Computed values

Within HSE06 hybrid DFT, ScRuNOF6 (Aea2, orthorhombic) is found to have a calculated electronic band gap of 3.1 eV.
Al2Zr2GeO6(BO3)2 (C2, monoclinic) was studied in r2SCAN meta-GGA, where its calculated electronic band gap equals 4.2 eV.
BaSrGaNbO6 (F-43m, cubic) was studied in DD-RSH-CAM with spin-orbit coupling, where its calculated electronic band gap equals 6.0 eV.
Experiment gives ZrIrSb (F-43m) an optical gap of 1.9 eV (diffuse reflectance). half-Heusler ZrIrSb was studied in r2SCAN+rVV10, where its calculated electronic band gap equals 1.7 eV.
the Li-Be compound LiBe6 (R-3, rhombohedral) was studied in r2SCAN meta-GGA, where its calculated electronic band gap equals 0.0 eV.
Within r2SCAN+rVV10, Ti2NbO (P21) is found to have a calculated electronic band gap of 0.0 eV.
In experiments on WSe2 (P63/mmc), the band gap is 1.25 eV (an indirect gap, at an unstated temperature). Within an optimally tuned hybrid with spin-orbit coupling, 3R-WSe2 (R3m) is found to have a calculated electronic band gap of 1.2 eV.
Within r2SCAN meta-GGA, indium tungsten oxide (InWO4) (Pnma, orthorhombic) (nonmagnetic calculation) is found to have a calculated electronic band gap of 3.5 eV.